First-principles data

Formula	Space group	Case	lab value	Method	Remark	Result
Co2O3	Ia-3	-	-	SevenNet-0 (machine-learned potential)	-	V/N 9 A^3/atom
Hf2FePdP2	#115	-	-	r2SCAN meta-GGA	-	bulk elastic modulus 166 GPa
PrRhSi	#129	on the lattice of PrCoSi	-	DFT (PBEsol)	-	⟨d_NN⟩ 2.577 Å; ⟨d⟩ from the Rh site to its 4 NNs 2.385 Å
CaPdGe	#14	on the lattice of CaPdSi	-	DFT (PBEsol)	-	near-Fermi-level density of states (DOS, window half-width ≈ 0.4 eV) 0.409 states/eV per atom; G_Hill 32.46 GPa; VRH Young's modulus 86.45 GPa; VRH Poisson's ratio 0.332; isotropic aggregate V_P 4.496 km s⁻¹; polycrystalline shear wave velocity 2.257 km s⁻¹
CoPt4Fe3	#139	-	-	HSE06 hybrid DFT	not the ground state	near-Fermi-level density of states (DOS, window half-width ≈ 0.4 eV) 0.281 states/eV per atom; electron spin polarization in an energy window around E_F -18.94 %; largest single-site spin moment (m_max) 3.680 μ_B
Rb3TaS4	#217	on the lattice of Rb3TaSe4	-	AM05	-	hole effective mass (harmonic mean over directions) 1.851 m₀
LiScHf2O6	#146	-	-	evGW@r2SCAN	-	computed minimum direct band gap 7.898 eV
MgSc2Ru	#123	-	-	r2SCAN meta-GGA	-	computed band gap 0.0 eV
NbWIrCu	#25	-	-	PET-OMat-S (machine-learned potential)	-	G_Hill 87.24 GPa; VRH Young's modulus 232.8 GPa; VRH Poisson's ratio 0.334; isotropic aggregate V_P 4.904 km s⁻¹; polycrystalline shear wave velocity 2.447 km s⁻¹; Debye temperature derived from elastic moduli 330.2 K
fluorite-type lead dioxide	-	-	PbO2 (P42/mnm): volume 13.88 Å³/atom (diffraction)	rev-vdW-DF2	-	V/N 13 A^3/atom
ZrNb2Ti3Ge2Si	Amm2	+2.4% biaxial strain in the (010) plane	-	DFT-LDA	-	near-Fermi-level density of states (DOS, window half-width ≈ 0.2 eV) 0.364 states/eV per atom
Ag4Cd2SiGeS8	Pm	+2% biaxial strain in the (001) plane, other dimensions held	-	HSE06 hybrid DFT	-	⟨d_NN⟩ 2.335 Å; minimum first-shell distance around Si 2.137 Å; distance from silicon to the furthest atom in its first coordination sphere 2.156 Å
NaClF	#139	+1.6% biaxial strain in the (110) plane, other dimensions held	-	r2SCAN meta-GGA	-	average electron effective mass 1.14 m₀
TiMoP2	P63/mmc	-	-	DFT-LDA	-	V/N 14 A^3/atom
Ga7AlTe3Se5	#156	-	-	r2SCAN+D3(BJ)	doubtful	average electron effective mass 0.53 m₀
HfSnPtTe6	P3m1	-	-	r2SCAN+D3(BJ)	-	V/N 29 A^3/atom
Al3B3N4As2	Amm2	-	-	vdW-DF-cx	-	near-Fermi-level density of states (DOS, window half-width ≈ 0.4 eV) 0.145 states/eV per atom
La3AsS3	#11	-	-	PET-MAD-S 1.6 (machine-learned potential)	-	frequency of the lowest Γ-point optical mode (negative values denote imaginary frequencies) 33.73 cm⁻¹
TaPt2Al5	#139	-	-	EAM (force field)	doubtful: it relaxed to a cell whose proportions differ from the given one's by over 8%; without LO-TO splitting	ω_max(Γ) 300 cm⁻¹
molybdenum trifluoride (MoF3)	#221	-	-	SCAN	-	magnetic moment per atom 0.8 μ_B/atom
Pt2Fe5Pd3	#10	on the lattice of Mn2Fe5Pd3	-	HSE06 hybrid DFT	doubtful: the cell isn't fully relaxed	magnetic moment per atom 1.8 μ_B/atom
RbZnAuTe2	Cmme	+2.4% biaxial strain in the (010) plane, other dimensions held	-	HSE06 hybrid DFT	-	computed band gap 2.1 eV
Y2ZrO3	P-3m1	-	-	WC	-	computed band gap 0.0 eV
CuBiSeTe	#166	-	-	B3LYP	-	computed band gap 1.3 eV
zinc-blende mercury sulfide	-	-1.2% uniaxial strain along [111]	-	rSCAN	-	strain energy E_s 0.735 meV per atom; uniaxial stress σ (positive in tension) -0.694 GPa
HfZrSi2C4	#156	-	-	HSE06 hybrid DFT	-	onset energy of strong light absorption (abs. coeff. 10/μm) 1.561 eV; reflectivity at 589 nm 36.06 %; index of refraction at 589 nm 3.367; extinction coefficient at 589 nm 1.411; index of refraction at 193 nm 2.771; extinction coefficient at 193 nm 2.062
Ba3Sc4O9	#148	-	-	SevenNet-0+D3(BJ) (machine-learned potential)	doubtful	G_Hill 64.51 GPa; VRH Young's modulus 165.0 GPa; VRH Poisson's ratio 0.279; isotropic aggregate V_P 6.320 km s⁻¹; polycrystalline shear wave velocity 3.501 km s⁻¹; Debye temperature derived from elastic moduli 476.1 K
MnRhNiIn	#47	-	-	DFT-LDA	without LO-TO splitting	ω_max(Γ) 255 cm⁻¹
MgFePd6	#65	-	-	PET-OMat-S (machine-learned potential)	-	V/N 15 A^3/atom
NbTaInC	#164	-	-	SevenNet-l3i5 (machine-learned potential)	-	c44 55.17 GPa; VRH Poisson's ratio 0.338; isotropic aggregate V_P 4.814 km s⁻¹; polycrystalline shear wave velocity 2.380 km s⁻¹; Debye temperature derived from elastic moduli 315.7 K
AuAlSnSe4	#82	-	-	r2SCAN meta-GGA	-	V/N 27 A^3/atom
Mg3Y2Co2	#12	+4.5% biaxial strain in the (010) plane, other dimensions held	-	r2SCAN meta-GGA	-	near-Fermi-level density of states (DOS, window half-width ≈ 0.2 eV) 0.721 states/eV per atom; strain energy E_s 27.73 meV per atom; average in-plane stress (σ_xx + σ_yy)/2 (tensile > 0) 4.358 GPa